First-principles data

Measurements on Na3Sb (P63/mmc) find a volume of 29.48 Å³/atom (diffraction). Calculations on hexagonal Na3Sb (space group P63/mmc) with PET-OMAD-S (machine-learned potential) yield a volume per atom of 28.9 Å³ per atom.

In experiments on Si (Fd-3m), the volume is 20.02 Å³/atom (298 K, diffraction). With PBEsol, we obtain for hexagonal diamond Si (space group P63/mmc) a volume per atom of 20.0 Å³ per atom.

Calculations on ScCuS₂ (space group P3m1, no. 156) (uniaxial [0001] strain of +0.8%) with PBEsol yield a CBM effective mass of 0.66 m_0.

With PET-OMAD-S (machine-learned potential), we obtain for La₄P₃Te (space group Pm3̄m, no. 221) a bulk modulus K of 79 GPa.

As measured, MgTiO3 (R-3) at ambient pressure has a volume of 10.25 Å³/atom (diffraction). Calculations on geikielite (MgTiO₃) (at p = 5 GPa) with PET-OMAD-S (machine-learned potential) yield a volume per atom of 9.9 Å³ per atom.

As measured, GaN (P63mc) has a band gap of 3.4 eV (bulk). With r2SCAN, we obtain for wurtzite GaN a computed energy gap of 2.52 eV.

In experiments on unstrained SiC (F-43m), the volume is 10.35 Å³/atom (diffraction). Calculations on β-SiC (uniaxial [110] strain of -2%) with PET-OMat-S (machine-learned potential) yield a volume per atom of 10.3 Å³ per atom.

Calculations on TiMoC (space group P3m1, no. 156) with PBEsol yield a density of electronic states g(E) within roughly 0.2 eV on either side of the Fermi level of 0.634 states/eV per atom, a mean magnitude of the group velocity on the Fermi surface of 2.057 10⁵ m/s, a Drude plasma energy ħω_p averaged over directions of 2.327 eV, a basal-plane Drude plasma energy ħω_p of 2.305 eV, a free-carrier plasma energy in the c direction of 2.372 eV and a bulk resistivity × MFP, directional mean of 18.65 10⁻¹⁶ Ω m².

With Stillinger-Weber (force field), we obtain for cubic ZnSe (under biaxial strain of +2% in the (111) plane) an E_strained − E_unstrained of 6.613 meV per atom and a mean in-plane stress (negative in compression) of 2.387 GPa.

Calculations on InGaAlP₃ (space group P3m1, no. 156) (uniaxial [0001] strain of +0.8%) with LDA yield a CBM effective mass of 0.12 m_0.

Experiment gives BeSe (F-43m) a smallest direct gap of 5.5 eV (zincblende, direct gap at zone centre). Calculations on zinc-blende BeSe (space group F-43m) with B3LYP yield a computed smallest direct gap of 6.089 eV.

With optB88-vdW, we obtain for LaCu₂ (space group P6/mmm, no. 191) (at p = 2.5 GPa) a density of electronic states g(E) within roughly 0.2 eV on either side of the Fermi level of 0.610 states/eV per atom and a mean magnitude of the group velocity on the Fermi surface of 5.468 10⁵ m/s.

Calculations on B₂PSb (space group R3m, no. 160) (under biaxial strain of +1% in the (0001) plane) with MACE-MPA-0+D3(BJ) (machine-learned potential) yield an E_strained − E_unstrained of 1.903 meV per atom and a mean in-plane stress (negative in compression) of 2.071 GPa.

Experiment gives YGa2 (P6/mmm) at ambient pressure a volume of 21.05 Å³/atom (diffraction). Calculations on YGa₂ (space group P6/mmm, no. 191) (at p = 2 GPa) with r2SCAN+SOC yield a volume per atom of 20.3 Å³ per atom.

Calculations on rock-salt LaTe with r2SCAN (remark: doubtful) yield an electron-phonon mass enhancement parameter λ of 0.497.

With r2SCAN, we obtain for TaIrCo2 (space group P4/mmm) a volume per atom of 12.8 Å³ per atom.

Calculations on rock-salt MgO (at p = 1.5 GPa) with r2SCAN+D4 yield a direction-averaged hole mass mh (harmonic mean) of 0.896 m_0.

Calculations on RuMg (space group P6̄m2, no. 187) with PET-MAD-S 1.6 (machine-learned potential) yield a volume per atom of 15.0 Å³ per atom.

With r2SCAN, we obtain for TiNbMo₂ (space group P2/m, no. 10) a min. optical phonon freq. at Γ (imag. as negative) of 164.9 cm-1.

Experimentally, unstrained BAs (zincblende, F-43m) has a band gap of 1.83 eV (single crystal, UV-Vis transmission). Calculations on cubic BAs (space group F4̄3m, no. 216) (under biaxial strain of +2.4% in the (001) plane) with PBE0@PBE yield a computed energy gap of 1.91 eV.

Calculations on hcp Y (space group P63/mmc) (-1.5% biaxial strain in the (11-20) plane) with PBE yield a density of electronic states g(E) within roughly 0.2 eV on either side of the Fermi level of 1.911 states/eV per atom, a mean magnitude of the group velocity on the Fermi surface of 2.691 10⁵ m/s, an E_strained − E_unstrained of 3.554 meV per atom and a mean in-plane stress (negative in compression) of -1.313 GPa.

With LDA, we obtain for RuNbCN (space group R3m, no. 160) an E_form of -0.44 eV atom⁻¹.

With PBEsol on HSE06 bands with spin–orbit coupling, we obtain for hexagonal H₂CdO₂ (under biaxial strain of -1% in the (0001) plane) an isotropic average of the electron mobility at room temperature of 121.7 cm² V⁻¹ s⁻¹, an electron mobility μn (avg. in strained plane, T = 300 K) of 137.6 cm² V⁻¹ s⁻¹ and a μe,⊥(300 K) along the strain-plane normal of 89.81 cm² V⁻¹ s⁻¹.

With r2SCAN, we obtain for HgF2 (space group Fm-3m) (-1.6% uniaxial strain along [111]) (remark: doubtful) a computed smallest direct gap of 1.385 eV.

With LDA, we obtain for Na3OCl (space group Pm-3m) a computed energy gap of 2.05 eV.

In experiments on LaScO3 (perovskite, Pnma) at ambient pressure, the density is 5.786 g/cm³ (from unit-cell volume). Calculations on LaScO3 (space group P-6m2) (at 6 GPa) with PBEsol yield a lattice parameter a of 5.828 Å, a cell parameter along the c axis of 2.964 Å, a D_calc of 4.416 g/cm^3, a ⟨dNN⟩ of 2.175 Å, a shortest bond length from La to its first coordination sphere of 2.360 Å and a longest center-to-vertex distance in the La coordination polyhedron of 2.360 Å.

With PBEsol, we obtain for wurtzite MgTe a bulk modulus K of 36 GPa.

With SCAN, we obtain for MgGeAs2 (space group P3m1) an E_form of -0.20 eV atom⁻¹.

Measurements on InP (F-43m) find a Debye temperature of 322 K (calorimetric, low-temperature specific heat). Measurements on InP (zincblende, F-43m) find a longitudinal speed of sound of 5.13 km/s (300 K) and a transverse speed of sound of 3.103 km/s (300 K, one of two shear modes). Calculations on rock-salt InP (space group Fm3̄m, no. 225) with PET-OMAD-S (machine-learned potential) yield a speed of sound (longitudinal, polycrystalline) of 4.689 km s⁻¹, an aggregate shear-wave velocity VS of 2.523 km s⁻¹ and an elastic Debye temperature θD of 307.1 K.

Calculations on wurtzite ZnS (uniaxial [0001] strain of +1%) with PBEsol yield a min. optical phonon freq. at Γ (imag. as negative) of 69.50 cm-1.

Calculations on NaInO₂ (space group R3̄m, no. 166) (uniaxial [0001] strain of -1.5%) with PBEsol yield a Hill shear modulus of 61.39 GPa, a Young's modulus (Voigt–Reuss–Hill average) of 153.9 GPa, an elastic stiffness coefficient c11 of 227.4 GPa, an elastic stiffness coefficient c12 of 77.96 GPa and an elastic stiffness coefficient c13 of 51.34 GPa.

In experiments on Au (Fm-3m), the volume is 16.96 Å³/atom (diffraction). Calculations on Au (space group Fm-3m) with PBEsol yield a volume per atom of 17.0 Å³ per atom.